Q: What does GGA-PBE give for rhombohedral ordered Sn<sub>0.125</sub>Ge<sub>0.125</sub>Si<sub>0.75</sub> [R3m, rhombohedral] (+3.6% biaxial strain parallel to (0001))?
A: The mean atomic volume is 23.8 Å^3/atom.

Task: estimate the MACE-MPA-0+D3(BJ) (machine-learned potential) result for tetragonal BaSrZr<sub>2</sub>O<sub>6</sub> [P4/mmm, tetragonal].
Answer: mean atomic volume 14.9 Å^3/atom

Task: estimate the PET-OMat-S (machine-learned potential) result for Hg6SSe2Te3 [P3m1].
Answer: mean atomic volume 33.2 Å^3/atom

Q: What does GGA-PBE give for tetragonal Ba<sub>2</sub>HgZnO<sub>4</sub> [P4/mmm, tetragonal] (-2% biaxial strain parallel to (001))?
A: The mean atomic volume is 18.8 Å^3/atom.

Task: estimate the PBE+D3(BJ) result for Ga4SeS3 [P-6m2].
Answer: mean atomic volume 22.5 Å^3/atom

Task: estimate the PET-OMat-S (machine-learned potential) result for HfZrNb2N4 [Pmm2] (+1% biaxial strain in the (001) plane).
Answer: mean atomic volume 11.6 Å^3/atom

Q: What does SevenNet-l3i5 (machine-learned potential) give for TaWMo2 [P2/m] (-1% biaxial strain in the (001) plane)?
A: The mean atomic volume is 16.3 Å^3/atom.

Task: estimate the GGA-PBE result for hexagonal CoPtAl<sub>6</sub> [P-6m2, hexagonal].
Answer: mean atomic volume 15.1 Å^3/atom

Q: What does GGA-PBE give for cubic zirconium monocarbide?
A: The mean atomic volume is 13.0 Å^3/atom.
Experimentally, ZrC (Fm-3m) has a volume of 12.98 Å³/atom (298 K, diffraction).

Task: estimate the GGA-PBE result for cubic Sb (antimony) [Fm-3m, cubic].
Answer: mean atomic volume 27.2 Å^3/atom
In experiments on it, the volume is 24.49 Å³/atom (diffraction).

Task: estimate the LDA result for monoclinic ordered Sn<sub>0.125</sub>Si<sub>0.875</sub> [P2<sub>1</sub>/m, monoclinic] (uniaxially strained by +0.8% along [001]).
Answer: mean atomic volume 21.3 Å^3/atom

Task: estimate the MACE-MPA-0 (machine-learned potential) result for orthorhombic TiTa<sub>2</sub>NbO<sub>8</sub> [Immm, orthorhombic] (at 6 GPa).
Answer: mean atomic volume 11.5 Å^3/atom

Q: What does r²SCAN give for trigonal PbMg<sub>2</sub>SSe<sub>2</sub> [P-3m1, trigonal]?
A: The mean atomic volume is 22.4 Å^3/atom.

Q: What does r2SCAN+rVV10 give for hexagonal InN (indium(III) nitride) [P-6m2, hexagonal]?
A: The mean atomic volume is 15.5 Å^3/atom.
As measured, InN (P63mc) has a volume of 15.39 Å³/atom (diffraction).

Q: What does optB88-vdW give for tetragonal ZnSbBiO [P4/nmm, tetragonal] (at 3 GPa)?
A: The mean atomic volume is 20.4 Å^3/atom.

Task: estimate the GGA-PBEsol result for cubic TiTaRu<sub>2</sub> [Fm-3m, cubic].
Answer: mean atomic volume 14.8 Å^3/atom

Q: What does GGA-PBE give for Sn [Pm-3m]?
A: The mean atomic volume is 29.3 Å^3/atom.
When Sn (I41/amd) is measured, the volume is 27.05 Å³/atom (diffraction).

Task: estimate the WC result for tetragonal AuBi<sub>3</sub> [P4/mmm, tetragonal] (at 1 GPa).
Answer: mean atomic volume 30.1 Å^3/atom

Task: estimate the GGA-PBE result for HfTiCSi [R3m] (+3% biaxial strain in the (0001) plane).
Answer: mean atomic volume 14.9 Å^3/atom

Task: estimate the PET-OMat-S (machine-learned potential) result for Nd2ZnVO6 [P4/mmm].
Answer: mean atomic volume 12.1 Å^3/atom

Q: What does MACE-MPA-0 (machine-learned potential) give for tetragonal AlInMnNi [P4/mmm, tetragonal] (+1% biaxial strain parallel to (001))?
A: The mean atomic volume is 14.7 Å^3/atom.

Q: What does r²SCAN give for hexagonal ordered Ge<sub>1.5</sub>Si<sub>1.5</sub>N<sub>4</sub> [P-6, hexagonal] (+2% biaxial strain parallel to (0001))?
A: The mean atomic volume is 11.7 Å^3/atom.

Q: What does GGA-PBE give for rhombohedral CsTlPtCl<sub>3</sub>Br<sub>3</sub> [R3m, rhombohedral]?
A: The mean atomic volume is 33.5 Å^3/atom.

Task: estimate the r²SCAN result for hexagonal Pd<sub>2</sub>CuIn [P-6m2, hexagonal] (at 4 GPa).
Answer: mean atomic volume 15.5 Å^3/atom

Task: estimate the GGA-PBE result for rhombohedral ZrSn<sub>3</sub>S<sub>8</sub> [R-3m, rhombohedral].
Answer: mean atomic volume 24.5 Å^3/atom

Q: What does r²SCAN give for α-cesium tin triiodide [Pm-3m, cubic] (uniaxially strained by -1% along [001])?
A: The mean atomic volume is 48.3 Å^3/atom.
Experimentally, unstrained CsSnI3 (Pnma) has a volume of 43.59 Å³/atom (300 K, diffraction).

Task: estimate the PBE+D4 result for Hg2NBr [R3m] (at 4 GPa).
Answer: mean atomic volume 22.6 Å^3/atom

Q: What does MEAM (force field) give for tetragonal Fe<sub>8</sub>Co<sub>7</sub>Ni [P4/mmm, tetragonal]?
A: The mean atomic volume is 11.7 Å^3/atom.

Task: estimate the GGA-PBEsol result for ScInO3 [P63/mmc].
Answer: mean atomic volume 12.8 Å^3/atom

Task: estimate the r2SCAN+rVV10 result for Al2SeS [R3m].
Answer: mean atomic volume 23.3 Å^3/atom

Task: estimate the PET-OMat-S (machine-learned potential) result for monoclinic SnSi<sub>3</sub>C<sub>2</sub>Ge<sub>2</sub> [Cm, monoclinic].
Answer: mean atomic volume 16.7 Å^3/atom

Q: What does GGA-PBE give for tetragonal Fe<sub>13</sub>Co<sub>3</sub> [P4/mmm, tetragonal]?
A: The mean atomic volume is 11.6 Å^3/atom.